{"formula": "Sn2CGe", "sg": "Pm", "case": "at 6 GPa", "xc": "PBEsol", "volume per atom [Å³/atom]": 17.8}
{"formula": "ScPb2NbO6", "sg": "Amm2", "xc": "WC", "theoretical electronic band gap [eV]": 2.63, "measured": "ScPb2NbO6 (alloy, Pm-3m): band gap 3.2 eV (optical absorption edge)"}
{"formula": "ZnSbS", "sg": "Pnma", "xc": "PET-OMat-S (machine-learned potential)", "Hill-averaged shear modulus G_H [GPa]": 11.29, "Young's modulus (Voigt–Reuss–Hill average) [GPa]": 30.23, "Voigt-Reuss-Hill Poisson ratio ν_VRH": 0.339, "longitudinal sound speed in the polycrystalline material [km/s]": 3.164, "isotropic aggregate V_S [km/s]": 1.561, "Debye characteristic temperature from elastic data [K]": 175.7}
{"formula": "ZrNbCN", "sg": "P4/mmm", "xc": "PBEsol", "E_f [eV/atom]": -1.25}